| formula | space group | system | theory | remark | result | observed |
|---|---|---|---|---|---|---|
| RbAuSe2O8 | P-1, triclinic | - | PBE0 | - | calculated minimum direct energy gap 4.585 eV | - |
| Nb2MoRu4Ag | P4/mmm, tetragonal | - | DFT-r2SCAN | - | cell volume per atom 15 Å³ per atom | - |
| NbMoRhAl5 | Pmm2, orthorhombic | - | DFT-PBEsol | - | formation enthalpy -0.4 eV atom⁻¹ | - |
| Cu2CdGeSeTe3 | Cm, monoclinic | under biaxial strain of -0.75% in the (001) plane | MACE-MPA-0 (machine-learned potential) | - | lowest optical phonon frequency at Γ (imaginary shown as negative) 45.26 cm-1 | - |
| Ca4MgZnO6 | C2/m | - | DFT-r2SCAN | - | Γ-point frequency of the computational cell's topmost phonon branch 545.3 cm-1; alloy formation enthalpy from the P-3m1 parent compounds Ca2ZnO3 and Ca2MgO3 -0.024 meV/atom | - |
| CoPdCu | Imm2, orthorhombic | - | EAM (force field) | - | shear modulus (VRH average) 46.38 GPa; VRH Young's modulus 126.0 GPa; ν (Hill average) 0.358; polycrystalline longitudinal sound velocity 4.595 km/s; polycrystalline transverse sound velocity 2.160 km/s; θ_D from elastic constants 309.9 K | - |
| NaLi3Be2Te4 | Cm, monoclinic | - | optPBE-vdW | - | formation enthalpy -0.7 eV atom⁻¹ | - |
| Cs2K3NaH4F2 | C2 | +0.5% biaxial strain in the (001) plane | r2SCAN+SOC | - | cell volume per atom 24 Å³ per atom | - |
| potassium lanthanum sulfide | R-3m, rhombohedral | uniaxial ε_[1-100] = +3%, ε_⊥ = 0 | SOGGA | - | lowest optical phonon frequency at Γ (imaginary shown as negative) 87.24 cm-1 | - |
| ordered Mg0.25Zn0.75O | P-43m, cubic | -4.5% strain applied along the [001] axis | MN15 | - | calculated minimum direct energy gap 4.727 eV | Mg0.25Zn0.75O (alloy, P63mc): band gap = 3.83 eV (film, optical absorption) |
| Sr2Li2CoO2S2 | I4/mmm, tetragonal | uniaxial ε_[001] = +1.5%, ε_⊥ = 0 | DFT-r2SCAN | - | electronic DOS in a window of about ±0.2 eV centered on the Fermi energy 0.223 states/eV per atom; spin polarisation in the vicinity of the Fermi level -75.89 %; largest local spin magnetic moment μ_spin 2.203 μB; energy relative to the unstrained structure 0.803 meV/atom; uniaxial tensile stress (negative in compression) 1.348 GPa | - |
| Co2HfSi2 | I4/mmm | -2% biaxial strain in the (110) plane | PET-OMat-S (machine-learned potential) | - | energy relative to the unstrained structure 13.21 meV/atom; direction-averaged in-plane stress σ_ip (positive for tension) -8.176 GPa | - |
| Hf2VMoGa2 | P-4m2 | - | DFT-r2SCAN | - | lattice parameter a 3.715 angstrom; unit cell dimension c 7.378 angstrom; crystal density 10.49 g/cm3; mean distance to the closest neighbouring atom 2.671 angstrom | - |
| manganese(II) metasilicate | R-3, rhombohedral | under biaxial strain of +1.6% in the (0001) plane | DFT-r2SCAN | without LO-TO splitting | ω_max(Γ) 776 cm-1 | - |
| Ba2MgF6 | I4/mmm | - | DFT-PBEsol | doubtful | direction-averaged hole mass m_h (harmonic mean) 2.350 m₀ | - |
| GePbCSn | P-4m2 | - | BEEF-vdW | - | cell volume per atom 25 Å³ per atom | - |
| RhPdO2 | R-3m | - | OFR2 | - | cell volume per atom 12 Å³ per atom | - |
| Al3N2As | I-4m2, tetragonal | - | DFT-r2SCAN | - | crystal density 3.724 g/cm3; mean distance to the closest neighbouring atom 2.020 angstrom; lattice parameter a 3.433 angstrom; unit cell dimension c 13.91 angstrom; avg. NN distance at the As site (4 neighbors) 2.337 angstrom | - |
| SrPbLaTaO6 | Cm | - | OFR2 | - | formation enthalpy -2.8 eV atom⁻¹ | - |
| Mg3BeS2Se2 | R3m | - | DFT-r2SCAN | without LO-TO splitting | ω_max(Γ) 604 cm-1 | - |
| yttrium disilicide | P6/mmm, hexagonal | +2.4% strain applied along the [1-100] axis | HISS | - | cell volume per atom 19 Å³ per atom | unstrained YSi2 (P6/mmm): volume = 17.71 Å³/atom (diffraction) |
| diamond (carbon) | - | - | DFT (LDA) | without LO-TO splitting | ω_max(Γ) 1320 cm-1 | highest zone-centre phonon = 1332 cm⁻¹ (diamond, single crystal, T2g, Raman) |
| ZnPb3O4 | Pmm2, orthorhombic | - | DFT-HSE06 | - | calculated electronic band gap 2.5 eV | - |
| PtN2O2 | R-3m, rhombohedral | - | r2SCAN+D3(BJ) | - | formation enthalpy -0.3 eV atom⁻¹ | - |